Task: estimate the r2SCAN-L result for hcp copper.
Answer: calculated band gap 0.00 eV
In experiments on Cu (Fm-3m), the band gap is 0 eV (a metal, no gap).

Q: What does OFR2 give for B20 nickel monosilicide?
A: The calculated band gap is 0.00 eV.
As measured, NiSi (Pnma) has a band gap of 0 eV (a metal, no gap).

Q: What does EV93 give for sulfur dioxide (SO₂) (Aea2, #41)?
A: The mean electron effective mass is 3.24 m_e.

Q: What does PET-OMat-S (machine-learned potential) give for Sc₅PBi₄ (Immm, #71)?
A: The lowest optical phonon at the zone centre (negative if imaginary) is 35.33 cm⁻¹.

Task: estimate the PET-OMAD-S (machine-learned potential) result for Ge₃Si₂C (Cm, #8) (at 6 GPa).
Answer: volume 16.5 Å³/atom

Q: What does HSE give for Ca₂ScFe₃O₈ (Cm, #8) (on the lattice of Ca2ScIn3O8)?
A: The largest spin moment on one atom is 4.175 μB.

Q: What does LDA give for Y2IrPd3 (R-3m)?
A: The density of states within about 0.2 eV of the Fermi level is 0.776 states/eV per atom.

Task: estimate the GGA-PBEsol result for VNi (Pmma).
Answer: volume 11.4 Å³/atom

Q: What does rSCAN give for Fe₄IrGa₅ (P4/mmm, #123)?
A: The density of states within about 0.2 eV of the Fermi level is 0.793 states/eV per atom, the spin polarisation near the Fermi level is -59.51 % and the largest spin moment on one atom is 2.175 μB.

Q: What does HSE give for Cd₃Mg₂STe₄ (Cm, #8)?
A: The density is 4.761 g/cm³, the mean distance to the nearest neighbour is 2.688 Å, the lattice constant a is 14.96 Å, the lattice constant b is 4.518 Å, the lattice constant c is 11.03 Å and the β of the conventional cell is 119.7 °.

Q: What does GGA-PBEsol give for Sc₂InTe (R3m, #160)?
A: The density of states within about 0.2 eV of the Fermi level is 0.774 states/eV per atom and the mean Fermi velocity is 2.858 10⁵ m/s.

Q: What does GGA-PBEsol give for PdFe₅B₂ (Immm, #71) (spins ferromagnetic)?
A: The density of states within about 0.4 eV of the Fermi level is 0.810 states/eV per atom, the spin polarisation near the Fermi level is -30.21 % and the largest spin moment on one atom is 2.307 μB.

Q: What does HSE give for scheelite-type barium tungstate (remark: doubtful)?
A: The mean electron effective mass is 1.47 m_e.

Task: estimate the r²SCAN result for Hg4Cd3Se2Te5 (R3m).
Answer: calculated band gap 0.00 eV

Task: estimate the SevenNet-0 (machine-learned potential) result for Cs₂NaAgF₆ (Fm-3m, #225).
Answer: shear modulus (Hill average) 14.71 GPa, Young's modulus (Hill average) 37.62 GPa, elastic constant C11 45.52 GPa, elastic constant C12 19.68 GPa, elastic constant C44 16.04 GPa and Poisson's ratio (Hill average) 0.278

Task: estimate the r2SCAN+D3(BJ) result for C₁₀H₆Tl₂F₄N₄ (C2/m, #12) (at 3 GPa).
Answer: mean electron effective mass 1.45 m_e

Q: What does HSE give for C₁₀H₁₀FeN₄O₁₀ (P-1, #2)?
A: The calculated band gap is 2.44 eV.

Task: estimate the MACE-MPA-0 (machine-learned potential) result for CrV₂NbN₄ (R3m, #160).
Answer: volume 9.1 Å³/atom

Q: What does GGA-PBEsol give for LuGaH₄F₂ (I4/mmm, #139)?
A: The mean electron effective mass is 0.33 m_e.

Task: estimate the HSE result for GeWSSe3 (Pm).
Answer: calculated band gap 0.00 eV

Q: What does LDA give for Al₇P₆Sb (Cm, #8)?
A: The calculated band gap is 0.54 eV.

Task: estimate the BEEF-vdW result for Cu2ZnSnS4 (I-42m) (+0.75% uniaxial strain along [110]).
Answer: volume 20.9 Å³/atom
Experimentally, unstrained Cu2ZnSnS4 (I-4) has a volume of 20.02 Å³/atom (293 K, diffraction).

Task: estimate the SevenNet-l3i5 (machine-learned potential) result for Hf₆PtAl₂ (P-62m, #189) (+1.6% uniaxial strain along [1-100]).
Answer: volume 20.4 Å³/atom

Task: estimate the HSE result for CuAlSiTe₄ (I-4, #82).
Answer: calculated smallest direct gap 2.248 eV, shear modulus (Hill average) 20.23 GPa, Young's modulus (Hill average) 50.41 GPa, elastic constant C11 52.16 GPa, elastic constant C12 16.62 GPa and elastic constant C13 27.88 GPa